* Fe<sub>2</sub>HfO<sub>6</sub>Sr in R3, +3% biaxial strain in the (0001) plane: r²SCAN cell parameter a 5.542 Å, lattice parameter c 13.74 Å, mass density 6.457 g cm⁻³, nearest-neighbor distance averaged over all atoms 2.033 Å, min. Sr–1NN distance 2.453 Å, distance from Sr to its farthest first-shell neighbor 2.693 Å
* NRe<sub>2</sub> in P6<sub>3</sub>/mmc: GGA-PBE cell parameter a 2.855 Å, lattice parameter c 9.858 Å, mass density 18.44 g cm⁻³, nearest-neighbor distance averaged over all atoms 2.177 Å [experimental value: a = 2.83, c = 9.88 Å (synchrotron powder X-ray diffraction)]